Simulation summary

In the lab, MoSSe (P3m1) shows a = 3.25 Å (film, 1 layer, 13 K, STM height profile).
Q: What does PBE+D3(BJ) give for MoSSe (P3m1)?
A: The lattice parameter along the a axis is 3.211 Å, the lattice constant c is 24.80 Å, the calculated density is 6.209 g cm⁻³ and the mean nearest-neighbor separation is 2.454 Å.

Q: What does DFT (LDA) give for Mo4As3P (C2, No. 5) (under biaxial strain of +0.5% in the (100) plane)?
A: The lattice parameter along the a axis is 4.622 Å, the b lattice parameter is 11.40 Å, the lattice constant c is 4.658 Å, the calculated density is 8.651 g cm⁻³, the mean nearest-neighbor separation is 2.477 Å and the shortest bond length from Mo to its first coordination sphere is 2.458 Å.

Experiment gives Lu2MnS4 (Fd-3m) a = 10.921 Å (spinel) and a density of 5.44 g/cm³ (spinel).
Task: estimate the DFT-PBEsol result for Lu2MnS4 thiospinel.
Answer: lattice parameter along the a axis 10.75 Å, calculated density 5.705 g cm⁻³, mean nearest-neighbor separation 2.467 Å, shortest bond length from S to its first coordination sphere 2.394 Å and longest S–neighbour distance in the first coordination sphere 2.649 Å

Q: What does PBE+U give for GdAl3BC2 (P63mc, No. 186)?
A: The lattice parameter along the a axis is 3.502 Å and the lattice constant c is 17.84 Å.

As measured, SrLuCuS3 (Cmcm) has a = 3.91, b = 12.942, c = 10.019 Å (polycrystal, powder X-ray diffraction, on the paper's own axes).
Task: estimate the DFT (r2SCAN) result for SrLuCuS3 (Cmcm).
Answer: lattice parameter along the a axis 3.894 Å, b lattice parameter 12.98 Å, lattice constant c 10.02 Å, calculated density 5.541 g cm⁻³, mean nearest-neighbor separation 2.493 Å and shortest bond length from Sr to its first coordination sphere 2.979 Å

Q: What does DFT-PBE give for SnWO5 (Pmc21) (-1.6% biaxial strain in the (100) plane)?
A: The lattice parameter along the a axis is 3.770 Å, the b lattice parameter is 6.105 Å, the lattice constant c is 10.67 Å, the calculated density is 5.175 g cm⁻³, the mean nearest-neighbor separation is 1.885 Å and the shortest bond length from W to its first coordination sphere is 1.803 Å.

Task: estimate the DFT-PBEsol result for MgZn2O3 (P3m1, No. 156) (at a pressure of 4 GPa).
Answer: lattice parameter along the a axis 3.202 Å, lattice constant c 7.792 Å, calculated density 4.873 g cm⁻³, mean nearest-neighbor separation 1.953 Å, shortest bond length from Mg to its first coordination sphere 1.945 Å and longest Mg–neighbour distance in the first coordination sphere 1.957 Å

Experiment gives BaTiO3 (P4mm) a = 4, c = 4.03 Å (tetragonal perovskite (E2_1)) and a density of 5.9 g/cm³ (single crystal, given as specific gravity).
Q: What does DFT-PBEsol give for tetragonal BaTiO3?
A: The lattice parameter along the a axis is 3.959 Å, the lattice constant c is 4.037 Å, the calculated density is 6.119 g cm⁻³, the mean nearest-neighbor separation is 2.089 Å, the shortest bond length from Ba to its first coordination sphere is 2.776 Å and the longest Ba–neighbour distance in the first coordination sphere is 2.879 Å.

Q: What does DFT-PBEsol give for CuVOTe (P4/nmm, No. 129)?
A: The lattice parameter along the a axis is 3.589 Å, the lattice constant c is 9.418 Å, the calculated density is 7.066 g cm⁻³, the mean nearest-neighbor separation is 2.308 Å, the shortest bond length from Te to its first coordination sphere is 2.656 Å and the longest Te–neighbour distance in the first coordination sphere is 2.656 Å.

Task: estimate the DFT-PBE result for NbCr3Ni2C (Fd-3m, No. 227).
Answer: lattice parameter along the a axis 10.93 Å

Experiment gives unstrained AuAl2 (fcc, Fm-3m) a density of 7.71 g/cm³ (X-ray density from lattice constant). Experiment gives unstrained AuAl2 (fluorite, Fm-3m) a = 6 Å (298 K).
Q: What does DFT (r2SCAN) give for purple plague (AuAl2) (Fm-3m, No. 225) (+0.5% [111] uniaxial strain)?
A: The lattice parameter along the a axis is 6.014 Å, the calculated density is 7.661 g cm⁻³, the mean nearest-neighbor separation is 2.603 Å, the shortest bond length from Al to its first coordination sphere is 2.603 Å, the longest Al–neighbour distance in the first coordination sphere is 2.609 Å and the average lateral strain is -0.144 %.

Q: What does DFT-PBEsol give for CdZnO2 (R3m, No. 160) (under biaxial strain of +0.5% in the (0001) plane)?
A: The lattice parameter along the a axis is 3.371 Å, the lattice constant c is 16.89 Å, the calculated density is 6.288 g cm⁻³, the mean nearest-neighbor separation is 2.015 Å, the shortest bond length from Cd to its first coordination sphere is 2.155 Å and the longest Cd–neighbour distance in the first coordination sphere is 2.184 Å.

Task: estimate the DFT (LDA) result for PdCrO2 (C2/m, No. 12).
Answer: lattice parameter along the a axis 4.735 Å, b lattice parameter 2.888 Å, lattice constant c 6.226 Å, calculated density 7.645 g cm⁻³, mean nearest-neighbor separation 1.943 Å and ∠(a, c) of the conventional cell 103.7 deg

Task: estimate the rev-vdW-DF2 result for MnNbBr6 (P-31m).
Answer: lattice parameter along the a axis 6.574 Å, lattice constant c 6.106 Å, calculated density 4.558 g cm⁻³ and mean nearest-neighbor separation 2.586 Å

Experiment gives Se (P3221) a = 4.364, c = 4.959 Å (trigonal A8, 298 K).
Q: What does DFT-PBE give for gray Se (remark: doubtful)?
A: The lattice parameter along the a axis is 4.453 Å.

Q: What does DFT (r2SCAN) give for Nb3WMo3 (R3m)?
A: The lattice parameter along the a axis is 3.077 Å, the lattice constant c is 43.83 Å, the calculated density is 10.40 g cm⁻³, the mean nearest-neighbor separation is 2.708 Å, the shortest bond length from Nb to its first coordination sphere is 2.719 Å and the longest Nb–neighbour distance in the first coordination sphere is 3.077 Å.

Task: estimate the DFT-PBEsol result for RuCuAl4 (P4/mmm, No. 123).
Answer: lattice parameter along the a axis 4.271 Å, lattice constant c 5.391 Å, calculated density 4.602 g cm⁻³, mean nearest-neighbor separation 2.518 Å, shortest bond length from Ru to its first coordination sphere 2.514 Å and longest Ru–neighbour distance in the first coordination sphere 2.695 Å

Task: estimate the PBE+D3(BJ) result for Mo2SSe2Te (P3m1, No. 156) (at a pressure of 4 GPa).
Answer: lattice parameter along the a axis 3.253 Å, lattice constant c 12.38 Å, calculated density 7.457 g cm⁻³, mean nearest-neighbor separation 2.506 Å, shortest bond length from Te to its first coordination sphere 2.683 Å and longest Te–neighbour distance in the first coordination sphere 2.683 Å

Task: estimate the DFT-PBEsol result for AgBiO2 (R-3m, No. 166).
Answer: lattice parameter along the a axis 3.644 Å, lattice constant c 18.92 Å, calculated density 7.987 g cm⁻³ and mean nearest-neighbor separation 2.122 Å

Q: What does DFT-PBEsol give for VW (Cmmm, No. 65) (under biaxial strain of +2% in the (001) plane)?
A: The lattice parameter along the a axis is 3.131 Å, the b lattice parameter is 4.493 Å, the lattice constant c is 4.175 Å, the calculated density is 13.28 g cm⁻³, the mean nearest-neighbor separation is 2.609 Å and the shortest bond length from W to its first coordination sphere is 2.609 Å.

Task: estimate the DFT-PBEsol result for Eu2AgCuP2 (P-6m2, No. 187).
Answer: lattice parameter along the a axis 4.157 Å, lattice constant c 7.914 Å, calculated density 7.534 g cm⁻³ and mean nearest-neighbor separation 2.626 Å

Q: What does PBE+U give for Sr2MnVO5 (Ima2, No. 46)?
A: The lattice parameter along the a axis is 16.19 Å, the b lattice parameter is 5.825 Å and the lattice constant c is 5.626 Å.

Task: estimate the DFT-PBE result for TaW3Si8 (I4/mmm) (+2% uniaxial strain along [001]).
Answer: lattice parameter along the a axis 4.566 Å, lattice constant c 16.22 Å, calculated density 9.399 g cm⁻³, mean nearest-neighbor separation 2.650 Å, shortest bond length from Ta to its first coordination sphere 2.656 Å and longest Ta–neighbour distance in the first coordination sphere 2.716 Å

As measured, InTe (Fm-3m) has a = 6.154 Å. As measured, InTe (I4/mcm) has a density of 6.29 g/cm³ (298 K).
Task: estimate the DFT-PBE result for NaCl-type InTe.
Answer: lattice parameter along the a axis 6.285 Å, calculated density 6.484 g cm⁻³ and mean nearest-neighbor separation 3.143 Å